Calculated properties

BN [P-6m2] / WC / calculated band gap 4.25 eV [experiment: optical gap = 6.04 eV (deep-UV cryogenic micro-photoluminescence of the exciton)]
(0001) phenacite-type germanium nitride surface, 7.8 Å thick film / DFT (PBE) / average nearest-neighbor distance 1.811 Å / separation of the film's two opposite outermost atomic planes 6.897 Å / minimum nearest-neighbour distance 1.738 Å
Co3Si2 [P-6m2], (11-20) surface, 3.8 Å film / r2SCAN+rVV10 (remark: doubtful) / WF 4.97 eV
(010) Mo3Al surface [Immm, #71], 4.4 Å thick film / DFT (PBEsol) / surface energy σ 2.61 J m⁻²